Q: What does r2SCAN-L give for thallium lead triiodide (space group Cmcm)?
A: The a-axis lattice constant is 4.673 Å, the unit-cell parameter b is 15.243 Å and the lattice parameter c is 11.939 Å.
As measured, it has a = 4.622, b = 14.871, c = 11.814 Å (295 K, powder X-ray diffraction, on the paper's own axes).

Task: estimate the r2SCAN0 result for perovskite potassium trifluoromagnesate (space group Pm-3m).
Answer: a-axis lattice constant 3.956 Å
In experiments on it, a = 4.01 Å (perovskite, cubic or pseudocubic cell).

Task: estimate the r2SCAN0 result for CdNa₂Ge₂Se₆ (space group Cc).
Answer: a-axis lattice constant 7.659 Å, unit-cell parameter b 13.237 Å, lattice parameter c 12.169 Å and ∠(a, c) 98.59 degrees

Task: estimate the vdW-DF3-opt2 result for Ni3Ti-type Pd₃Ti.
Answer: a-axis lattice constant 5.505 Å and lattice parameter c 8.992 Å
In the lab, it shows a = 5.489, c = 8.964 Å (DO24).

Q: What does revPBE+D3 give for V₂CuS₄ (space group Fd-3m)?
A: The a-axis lattice constant is 9.637 Å.
In the lab, it shows a = 9.82 Å (cubic normal spinel, 150 K, synchrotron powder XRD Rietveld).

Task: estimate the PBE+D3 result for orthorhombic europium manganite.
Answer: a-axis lattice constant 5.415 Å, unit-cell parameter b 7.627 Å and lattice parameter c 5.394 Å
Measurements on EuMnO3 (Pnma) find a = 5.866, b = 7.448, c = 5.34 Å (diffraction, on the paper's own axes).

Q: What does DFT-LDA give for NbBr5 (space group P-1)?
A: The a-axis lattice constant is 6.301 Å, the unit-cell parameter b is 6.837 Å, the lattice parameter c is 9.319 Å, the angle between the b and c axes is 108.70 degrees, the ∠(a, c) is 90.74 degrees and the lattice angle γ is 116.42 degrees.

Task: estimate the r2SCAN+rVV10 result for LiZnP (space group F-43m).
Answer: a-axis lattice constant 5.687 Å
Experiment gives it a = 5.78 Å (antifluorite type).

Q: What does vdW-DF2 give for hexagonal tungsten monocarbide (space group P-6m2)?
A: The a-axis lattice constant is 2.978 Å and the lattice parameter c is 2.894 Å.
Experimentally, it has a = 2.9, c = 2.8 Å (hexagonal).

Task: estimate the r2SCANh result for pentaniobium trisilicide (space group I4/mcm).
Answer: a-axis lattice constant 6.564 Å and lattice parameter c 11.879 Å
Experiment gives it a = 6.56 Å (α, Cr5B3 type).

Task: estimate the MS2 result for rock-salt lithium hydride.
Answer: a-axis lattice constant 3.965 Å
In experiments on LiH (Fm-3m), a = 4.08 Å (NaCl type, 298 K).

Task: estimate the r2SCANh result for InLa₄SbS₉ (space group P4₁2₁2).
Answer: a-axis lattice constant 10.360 Å and lattice parameter c 28.370 Å
Experimentally, it has a = 10.273, c = 28.312 Å (293 K, diffraction).